{"compound": "Sn2Te5", "space_group": "C2/m", "system": "(010) slab, 10.7 Å film", "method": "BEEF-vdW", "CBM depth below vacuum [eV]": 4.3}
{"compound": "ordered In0.25Ga0.25Al0.5P", "space_group": "P-4m2", "system": "v_In[0], 32-atom cell", "method": "DFT-r2SCAN", "remark": "doubtful: the moment doesn't fit the electron count, so bands are partly filled on this k-mesh", "total magnetic moment per cell [μB]": 2.001, "highest spin moment of any atom [μB]": 0.262}
{"compound": "Nb2YBa3O9", "space_group": "P-3m1", "system": "Y_i[0], 30-atom cell, from the pure elements", "method": "PET-OMAD-S (machine-learned potential)", "formation enthalpy [eV]": 4.5}
{"compound": "PdPt2Si4", "space_group": "R-3m", "system": "Ir_Pt, 1 in 8", "method": "DFT (LDA)", "electronic density of states near the Fermi level (within about 0.4 eV) [states/eV per atom]": 0.335}
{"compound": "C40 CrSi2", "space_group": "P6_222", "system": "Ag_Si, 1 in 18", "method": "DFT-HSE06", "remark": "doubtful: a missing or small moment may come from starting with too little spin, or none", "substitution energy [eV]": 3.7}
{"compound": "GaZn2LaGe", "space_group": "Imm2", "system": "(010) slab, 8.6 Å film", "method": "DFT-PBEsol", "surface energy γ [J/m^2]": 1.0}
{"compound": "In9Sc2Ca", "space_group": "P4/mmm", "system": "Ca_i[0], 24-atom cell, from the pure elements", "method": "DFT-PBEsol", "formation enthalpy [eV]": 2.2}
{"compound": "Cu4Pt3Pd", "space_group": "Im-3m", "method": "HSE12s", "remark": "doubtful: it includes the strain energy of another functional's geometry", "ΔE_mix vs. Pm-3m PdCu and Pm-3m PtCu [meV atom⁻¹]": -4.287}
{"compound": "NbNiO4", "space_group": "I4_1md", "method": "DFT-r2SCAN", "total magnetic moment per atom [μB per atom]": 0.2}
{"compound": "Sn12Sr3P2Se13", "space_group": "P1", "system": "far pair", "method": "DFT-r2SCAN", "remark": "doubtful: the reference from which the result counts may be unsound", "pair interaction energy E_int (negative values indicate attraction) [eV]": -0.185}
{"compound": "HfO2", "space_group": "Pbcn", "system": "(001) slab, 10.4 Å film", "method": "DFT (LDA)", "remark": "doubtful: it includes the strain energy of another functional's geometry", "surface energy γ [J/m^2]": 1.9}
{"compound": "MoTiW2Te8", "space_group": "Pmm2", "system": "Te_W[0] (site 1 of 2), 24-atom cell", "method": "DFT-r2SCAN", "electronic density of states near the Fermi level (within about 0.4 eV) [states/eV per atom]": 0.535}
{"compound": "Zn4Cd2SeTe5", "space_group": "P1", "method": "rev-vdW-DF2", "calculated max. energy gap near EF [eV]": 0.303, "calculated ε(lowest unoccupied) − ε(highest occupied) [eV]": 0.303}
{"compound": "Ga2Co", "space_group": "P4/mmm", "method": "AM05", "electronic density of states near the Fermi level (within about 0.4 eV) [states/eV per atom]": 0.523}
{"compound": "AlV4MgC2", "space_group": "P-6m2", "system": "Va_C[0], 32-atom cell", "method": "DFT-r2SCAN", "average nearest-neighbor outward relaxation at the defect site [angstrom]": -0.053, "maximum change in position of a host atom [angstrom]": 0.111}
{"compound": "ordered Ga0.4Al0.6N", "space_group": "R3m", "method": "r²SCAN+D3(BJ)-ATM", "calculated max. energy gap near EF [eV]": 3.396, "calculated ε(lowest unoccupied) − ε(highest occupied) [eV]": 3.396, "observed": "Ga0.4Al0.6N (alloy, wurtzite, P63mc): band gap = 4.72 eV (film, 295 K, optical transmission)"}
{"compound": "Cu3AsS4", "space_group": "P-43m", "system": "Sn substituting for Cu, 1 in 12", "method": "DFT-r2SCAN", "cell parameter a [angstrom]": 5.353, "average distance from the dopant site to its 4 nearest neighbors [angstrom]": 2.420, "change in cell volume per atom [%]": 5.454}
{"compound": "In2Al2Ga2Te5Se", "space_group": "Cm", "method": "PET-OMAD-S+D3(BJ) (machine-learned potential)", "formation enthalpy [eV/atom]": -0.3}
{"compound": "MgIn2SnAs4", "space_group": "I-42m", "system": "Zn substituting for Mg, 1 in 4", "method": "DD-r²SCANH", "calculated max. energy gap near EF [eV]": 0.845, "calculated ε(lowest unoccupied) − ε(highest occupied) [eV]": 0.845}
{"compound": "CuGeO3", "space_group": "C2/m", "method": "r²SCAN+D3(BJ)", "remark": "not the ground state", "formation enthalpy [eV/atom]": -1.3}
{"compound": "PdFeP", "space_group": "P4/nmm", "system": "(100) slab, 7.2 Å film", "method": "DFT-PBEsol", "total magnetic moment per atom [μB per atom]": 0.3}
{"compound": "Nb2AlLuO8", "space_group": "P1", "system": "Hf_Nb (6-fold site), 1 in 6", "method": "DFT-HSE06", "cell parameter a [angstrom]": 3.870, "lattice parameter b [angstrom]": 6.660, "unit cell dimension c [angstrom]": 6.855, "average distance from the dopant site to its 6 nearest neighbors [angstrom]": 2.096, "change in cell volume per atom [%]": 1.210}
{"compound": "IrBaSbO6", "space_group": "P312", "system": "H_i[0], 27-atom cell", "method": "mBEEF", "total magnetic moment per cell [μB]": 5, "highest spin moment of any atom [μB]": 1.098}
{"compound": "CuPt6Co5", "space_group": "Cmmm", "method": "DFT-r2SCAN", "formation enthalpy [eV/atom]": -0.1}